Cd2MgTe3 [#36], -0.75% uniaxial strain along [001] by DFT-PBEsol → mean atomic volume 33.8 Å³/atom
YGe2 [#70] by DFT-HSE06 → density of states within about 0.4 eV of the Fermi energy 0.306 states/eV per atom, maximum phonon frequency at Γ (simulation cell) 236.2 cm-1
LuMgNO [#123] by r²SCAN+rVV10 → harmonic mean of the directional hole effective masses 0.298 m_0
CdNaPO4 [#82], -1.5% biaxial strain in the (100) plane by DFT (LDA) → mean atomic volume 14.5 Å³/atom [expt.: unstrained CdNaPO4 (Pna21): volume 12.71 Å³/atom (diffraction)]
HgBeGeTe4 [#82] by DFT-r2SCAN → harmonic mean of the directional hole effective masses 0.179 m_0
LuMgNS [#123] by LAK → computed E_gap 1.34 eV
PtRh2MgB [#123] by SevenNet-l3i5 (machine-learned potential) → lowest zone-centre optic mode frequency (negative when imaginary) 42.12 cm-1
YLiTe2 [#164] by DFT-r2SCAN → computed minimum direct energy gap 2.114 eV
3R-WS2, +2.4% biaxial strain in the (0001) plane, other dimensions held by r²SCAN+D3(BJ) → ΔE vs. the undeformed cell 19.29 meV atom⁻¹, direction-averaged in-plane stress σip (positive for tension) 6.961 GPa
Ni2Lu3O6 [#139] by DFT-HSE06 → density of states within about 0.4 eV of the Fermi energy 0.142 states/eV per atom
CdP2 [#33], -0.5% uniaxial strain along [010] by DFT-r2SCAN → computed minimum direct energy gap 1.969 eV [expt.: unstrained CdP2 (P43212): band gap 2.02 eV (single crystal, 293 K)]
LiPdZr4 [#123] by PET-OMat-S (machine-learned potential) → E_f -0.18 eV atom⁻¹
chalcostibite CuSbS2, -1.6% biaxial strain in the (001) plane by PET-OMat-S+D3(BJ) (machine-learned potential) (remark: without LO-TO splitting) → ω_max(Γ) 360 cm-1 [expt.: CuSbS2 (orthorhombic chalcostibite, Pnma): highest zone-centre phonon 332 cm⁻¹ (film, Raman spectroscopy)]
WMgN2 [#186] by DFT-HSE06 → effective mass of electrons 0.46 m_0
Cs3ClI2 [#164] by AM05 → mean atomic volume 53.7 Å³/atom
MoB [#141], +2.25% shear strain between [110] and [001] by MACE-MPA-0 (machine-learned potential) → ΔE vs. the undeformed cell 3.951 meV atom⁻¹, τ 5.415 GPa
ordered Mg0.5Cd0.5PbP2 [#82] by DFT (LDA) → mean atomic volume 25.4 Å³/atom
AlLu2Si2 [#71] by DFT-PBEsol → lowest zone-centre optic mode frequency (negative when imaginary) 99.30 cm-1
ordered InBr0.5Cl0.5 [#6] by RPA@r²SCAN (remark: doubtful: it includes the strain energy of another functional's geometry) → enthalpy of mixing ΔH_mix from the Cmcm end members InCl and InBr 6.422 meV atom⁻¹
MgGeN2 [#122] by r²SCAN+D3(BJ)-ATM → harmonic mean of the directional hole effective masses 0.592 m_0
BaMgGa [P4/nmm] by DFT-PBEsol → E_f -0.33 eV atom⁻¹
PdLaAs [#109] by HISS → mean atomic volume 22.6 Å³/atom
Cd2SrRb2O4 [#12] by DSH → computed minimum direct energy gap 4.107 eV
Ti2S [P-3m1] by DFT-r2SCAN → ρph(300 K) in the ab plane 47.64 micro-ohm cm, phonon-limited resistivity along the c axis at 300 K 22.79 micro-ohm cm, electron-phonon coupling strength λ 0.142, conduction-electron mean free path at 300 K 9.517 nm [expt.: Ti2S (Pnnm): resistivity 300 μΩ cm (293 K)]